Simulation summary

Compound	Symmetry	System	Method	Cell volume per atom [Å3/atom]	experimental value
tetragonal TaP	I4_1md	ε_[001] = +2%, uniaxial	r2SCAN+rVV10	15.8	-
IrSb	F-43m	-	r²SCAN	25.3	-
trigonal GaBiSeO6	P312	-	PET-OMAD-S+D3(BJ) (machine-learned potential)	11.8	-
triclinic GaAl3P4S12Se4	P1	(001) plane strained biaxially by +0.5%	PBEsol	23.0	-
BaSrZr2O6	Imm2	-1% uniaxial strain along [100]	rigid-ion Morse (force field)	14.5	-
MnSn6	Cmcm	at 3 GPa	SevenNet-l3i5 (machine-learned potential)	23.8	-
tetragonal TiHf3O8	I-42m	-	SevenNet-l3i5+D3(BJ) (machine-learned potential)	10.8	-
trigonal Cu2CaSrAs2	P-3m1	ε_[0001] = +0.75%, uniaxial	PET-OMAD-S (machine-learned potential)	20.6	-
CsLiOsO4	I-4	-	BLYP	23.3	-
orthorhombic Mg2CuSrF8	Cmmm	-	PBEsol	13.1	-
rhombohedral Sn3Si2	R-3m	-	vdW-DF-C09	29.2	-
monoclinic C18H10Cl2N2	P2_1/c	-	HSE06+D3	10.5	volume 10.05 Å³/atom (113 K, diffraction)
cubic PbSiCl6	Fm-3m	-	HSE06	32.9	-
orthorhombic Co4Zr3Si4	Immm	-	PBEsol	13.8	-
tetragonal GaIn2BAs4	I-42m	-	r2SCAN+SOC	22.8	-
monoclinic HgCdTl4Se4	P2/m	-	PET-OMAD-S (machine-learned potential)	28.3	-